DFT results

Q: What does r²SCAN+SOC give for a (010)-oriented surface of NbW (Cmmm, No. 65) (11.3 Å film)?
A: The E_vac − E_F is 4.7 eV.

Q: What does DFT-PBEsol give for a neutral silicon-on-technetium antisite defect in ThTc2Si2 (I4/mmm, No. 139) (under +1.6% of biaxial strain in the (001) plane (on the ordered crystal's own axes), 25-atom cell, from the pure elements)?
A: The E_f is 0.6 eV.

Task: estimate the PBEsol+D3 result for PbSnI4 (P2/m, No. 10).
Answer: effective mass of electrons 0.30 mₑ

Q: What does DFT (LDA) give for ScIn3O6 (R3, No. 146) (remark: doubtful)?
A: The hole effective mass m_h* harmonically averaged over directions is 1.937 mₑ.

Q: What does HSE06@PBE give for ordered ZnS0.5Te0.5 (R3m, No. 160)?
A: The calculated direct gap E_g,dir is 1.064 eV.

Q: What does DFT-r2SCAN give for a neutral Nb vacancy (site 1 of 2) in TiNb2TaC4 (P2/m) (32-atom cell)?
A: The average outward relaxation of the first-neighbor shell around the defect is 0.043 Å and the maximum atomic displacement in the host lattice is 0.091 Å.

As measured, bulk GeS0.5Se0.5 (alloy, Pnma) has a smallest direct gap of 1.38 eV (polarised absorption and photoreflectance).
Q: What does rev-vdW-DF2 give for an ultrathin sheet of ordered GeS0.5Se0.5 (Pmc21, No. 26) (2 layers)?
A: The calculated direct gap E_g,dir is 1.248 eV.

Task: estimate the DFT-PBEsol result for a neutral rhodium-on-ruthenium antisite defect in Ru2RhNiAl4 (R-3m, No. 166) (32-atom cell, from the pure elements) (remark: doubtful: it includes the strain energy of another functional's geometry).
Answer: E_f -0.7 eV

In experiments on Sn3N4 (Fd-3m), the ionisation energy is 5.9 eV (film).
Task: estimate the DFT-PBEsol result for a (0001)-oriented surface of beta-tin nitride (P63/m, No. 176) (6.9 Å film).
Answer: VBM depth below vacuum 5.9 eV

Q: What does DFT-r2SCAN give for a neutral missing iridium atom in RuIrO4 (P-421m, No. 113) (24-atom cell)?
A: The DOS near E_F (about ±0.4 eV) is 0.537 states/eV per atom.

Q: What does PBE+rVV10L give for a (11-20)-oriented surface of trigonal dititanium carbide (R-3m, No. 166) (6.1 Å film) (remark: doubtful: it includes the strain energy of another functional's geometry)?
A: The surface energy is 3.2 J/m2.

Task: estimate the DFT-PBEsol result for CoSe (cobalt(II) selenide) (P63/mmc, No. 194).
Answer: DOS near E_F (about ±0.4 eV) 0.923 states/eV per atom

Task: estimate the DFT-PBEsol result for Zn18Te17Cl (R3m, No. 160).
Answer: a 12.87 Å and lattice parameter c 21.00 Å

Task: estimate the DFT-PBEsol result for a neutral O vacancy (next to 1 Al) in In2GaAlO6 (P-6m2) (30-atom cell, from the pure elements).
Answer: E_f 4.7 eV

Task: estimate the DFT-PBE result for N substituting for O in rhombohedral BaTiO3 (R3m) (4.76% N).
Answer: total spin moment per cell 1 Bohr magnetons and maximum atom-resolved spin moment 0.477 Bohr magnetons

Task: estimate the PBE+D3(BJ) result for a neutral W vacancy in WMoS4 (R3m) (24-atom cell, from the pure elements).
Answer: E_f 6.4 eV

Task: estimate the DFT-PBEsol result for RuPb2 (P42/mnm, No. 136).
Answer: average volume per atom 26 Å³/atom

Task: estimate the DFT-PBEsol result for a (010)-oriented surface of NbW3Ti2C6 (C2/m, No. 12) (4.6 Å film).
Answer: mean nearest-neighbour distance 2.089 Å, film thickness measured between the outermost atomic centers 3.138 Å and minimum distance between any two atoms 2.044 Å

Task: estimate the WC result for the (11-20) surface of Ca2F3Cl (R3m) (7.8 Å film).
Answer: calculated electronic band gap 5.5 eV

Task: estimate the PBE+D3(BJ) result for an ultrathin sheet of Ge2MoCrTe6 (R3, No. 146) (2 layers).
Answer: DOS near E_F (about ±0.2 eV) 0.286 states/eV per atom, degree of spin polarisation around E_F 2.76 % and maximum atom-resolved spin moment 2.852 Bohr magnetons

Task: estimate the DFT-PBEsol result for Ge18SnC5 (P31m) (remark: doubtful: the cell and its end members may not have kept one structure).
Answer: enthalpy of mixing ΔH_mix from the P3m1 end members Ge3Sn and Ge3C 24.3 meV atom⁻¹

Q: What does DFT (LDA) give for neutral nitrogen in an interstitial position in Ta2NbAl9 (C2/m, No. 12) (36-atom cell)?
A: The DOS near E_F (about ±0.4 eV) is 0.216 states/eV per atom.

Task: estimate the WC result for a (111)-oriented surface of CaF2-type cobalt disilicide (15.3 Å film) (remark: doubtful: it includes the strain energy of another functional's geometry).
Answer: surface energy 1.6 J/m2

Q: What does DFT-PBE give for arsenic incorporated on the selenium sublattice (site 2 of 2) in SnSSe (C2, No. 5) (1 in 8)?
A: The total spin moment per cell is 0.955 Bohr magnetons and the maximum atom-resolved spin moment is 0.226 Bohr magnetons.